Computed values

When rhombohedral ordered Ge0.3Si0.7 (R3m, #160) (biaxially strained by +1.5% in the (0001) plane) is calculated with LDA, the calculated band gap is 0.37 eV. When Ge0.3Si0.7 (alloy, amorphous) is measured, the optical gap is 1.5 eV (film, hydrogenated (a-Si1-xGex:H)).
We ran WC on Mg3CdTe4 (P-43m) (-0.5% uniaxial strain along [111]) and found that its calculated band gap is 1.88 eV. In the lab, Mg3CdTe4 (alloy, F-43m) shows a band gap of 2.8 eV (film).
We ran HISS on PtAu3 (C2/m) and found that its calculated band gap is 0.00 eV.
When monoclinic Ga2InSc2N5 (C2/m, #12) is calculated with PBEsol, the calculated band gap is 1.90 eV.
We ran r2SCAN on monoclinic Ga2Na2SSe3 (C2, #5) and found that its calculated band gap is 2.59 eV.
We ran PBEsol on Na2Pb2S3 (C2/m) and found that its calculated band gap is 1.14 eV.
We ran LDA on tetragonal NaPVO4 (I-4, #82) (constrained to the NaBVO4 lattice) and found that its calculated band gap is 0.00 eV.
We ran PBE0 on Cd2SeS (P-4m2) (1 + 1 superlattice) and found that its calculated band gap is 2.39 eV.
When K3OI (Pm-3m) is calculated with TM, the calculated band gap is 1.10 eV.
When cubic NiTa3 (Pm-3n, #223) is calculated with PBEsol, the calculated band gap is 0.00 eV.
When orthorhombic AlB4N5 (Imm2, #44) (biaxially strained by +1% in the (001) plane) is calculated with HSE06, the calculated band gap is 4.60 eV.
When monoclinic Al2GaScN4 (Pm, #6) (biaxially strained by -0.5% in the (100) plane) is calculated with HSE06, the calculated band gap is 4.40 eV.
We ran PBEsol on cubic RhZrLiGe (F-43m, #216) and found that its calculated band gap is 1.60 eV.
We ran HLE17 on B3PAsSb (Cm) (+0.8% uniaxial strain along [100]) and found that its calculated band gap is 1.24 eV.
When InAl4As4P (R3m) is calculated with HSE06, the calculated band gap is 1.52 eV.
When InAl3N3P (Pm) is calculated with HSE06, the calculated band gap is 0.75 eV.
We ran PBEsol+DMFT on orthorhombic Nb (Fddd, #70) (9 GPa) and found that its calculated band gap is 0.00 eV. When Nb (Im-3m) at ambient pressure is measured, the band gap is 0 eV (a metal, no gap).
When tetragonal WCaO4 (+3% [001] uniaxial strain, lateral dimensions fixed) is calculated with DD-RSH-CAM, the calculated band gap is 7.58 eV.
We ran LDA (VWN) on rhombohedral AgBa2As (R-3m, #166) and found that its calculated band gap is 0.65 eV.
When Sc2Cu2S2TeSe (Cm) is calculated with DD-RSH-CAM, the calculated band gap is 1.37 eV.
When ScCd3AlO6 (R3m) is calculated with r2SCANh, the calculated band gap is 1.89 eV.
When rhombohedral GaIn4As4Sb (R3m, #160) (constrained to the In4GaP4Sb lattice) is calculated with HSE06, the calculated band gap is 0.00 eV.
We ran HSEsol on scheelite-type VYO4 (I4_1/a, #88) and found that its calculated band gap is 4.54 eV. As measured, VYO4 (I41/amd) has a band gap of 3.5 eV (host of activated phosphor).
When orthorhombic ordered Ba0.5Ca0.5I2 (Cmmm, #65) is calculated with PBEsol, the calculated band gap is 3.19 eV.